| compound | space group | system | theory | remark | result | observed |
|---|---|---|---|---|---|---|
| WMoSeTe3 | P3m1 | - | HSE06 hybrid DFT | - | calculated widest gap near the Fermi level 1.080 eV; calculated gap between filled and empty levels 1.080 eV | - |
| monoclinic KO3Cl | P21/m | Te substituting for Cl, 1 in 8 | DFT-LDA | - | calculated widest gap near the Fermi level 4.402 eV; calculated gap between filled and empty levels 0.461 eV | undoped KO3Cl (P21/m): band gap = 8.0 eV (reflection and photoemission yield spectra) |
| Ca3P2O8 | R-3m | Si substituting for P, 12.5% Si | DFT (PBEsol) | doubtful: the moment doesn't fit the electron count, so bands are partly filled on this k-mesh | calculated widest gap near the Fermi level 5.441 eV; calculated gap between filled and empty levels 0.000 eV | - |
| rutile-type ZrO2 | P42/mnm | N substituting for O, 1 in 16 | DFT-LDA | - | calculated widest gap near the Fermi level 2.646 eV; calculated gap between filled and empty levels 0.393 eV | undoped ZrO2 (phase not stated): band gap = 5.8 eV |
| TiSi2C3 | P63mc | N substituting for C (next to 1 Si and 3 Ti), 16.7% N | HSE06 hybrid DFT | doubtful: the k-mesh, or the interpolation on it, may be too coarse | calculated widest gap near the Fermi level 0.558 eV; net spin moment of the cell 0.440 μB; largest spin moment on one atom 0.360 μB | - |
| Ge3Si3N8 | #9 | - | HSE06 hybrid DFT | - | calculated widest gap near the Fermi level 4.643 eV; calculated gap between filled and empty levels 4.643 eV | - |
| GeSi13 | #160 | - | DFT (PBE) | - | calculated widest gap near the Fermi level 0.555 eV; calculated gap between filled and empty levels 0.555 eV | - |
| InGa3S4 | #156 | point defect As_S (site 1 of 4), 1-in-16 replacement | PBEsol+D3 | doubtful | calculated widest gap near the Fermi level 0.878 eV | - |
| LaYO3 | P1 | neutral H interstitial, 30-atom cell | HSE06@PBE | - | calculated widest gap near the Fermi level 4.154 eV; calculated gap between filled and empty levels 0.803 eV; net spin moment of the cell 1 μB; largest spin moment on one atom 0.050 μB | - |
| Ge3SiO8 | #5 | - | HSE06@PBE | - | calculated widest gap near the Fermi level 5.763 eV; calculated gap between filled and empty levels 5.763 eV | - |
| MgO | - | point defect O_i^{×}, calculated in a cell of 54 atoms | WC | - | calculated widest gap near the Fermi level 4.293 eV; calculated gap between filled and empty levels 4.293 eV | undoped MgO (rock-salt, Fm-3m): band gap = 8.0 eV (approximate value) |
| Sn3GeO8 | #3 | point defect In_Sn (site 2 of 3), 1-in-6 replacement | HSE06 hybrid DFT | - | calculated widest gap near the Fermi level 2.447 eV; calculated gap between filled and empty levels 0.018 eV; net spin moment of the cell 1 μB; largest spin moment on one atom 0.235 μB | - |
| LiNbF6 | #148 | - | HSE06@PBE | - | calculated widest gap near the Fermi level 8.103 eV; calculated gap between filled and empty levels 8.103 eV | - |
| beta-LuBO3 | - | - | PBE+D3(BJ) | - | calculated widest gap near the Fermi level 5.208 eV; calculated gap between filled and empty levels 5.208 eV | - |
| Ba2ZnTeO6 | #139 | - | DFT (PBE) | doubtful | calculated widest gap near the Fermi level 0.608 eV | Ba2ZnTeO6 (12-layer polytype, R-3m): band gap = 3.52 eV (powder, UV-visible absorption) |
| SnSi5C6 | Pm | Al substituting for Si (site 1 of 5), 1 in 10 | DFT (PBEsol) | - | calculated widest gap near the Fermi level 0.970 eV; calculated gap between filled and empty levels 0.000 eV | - |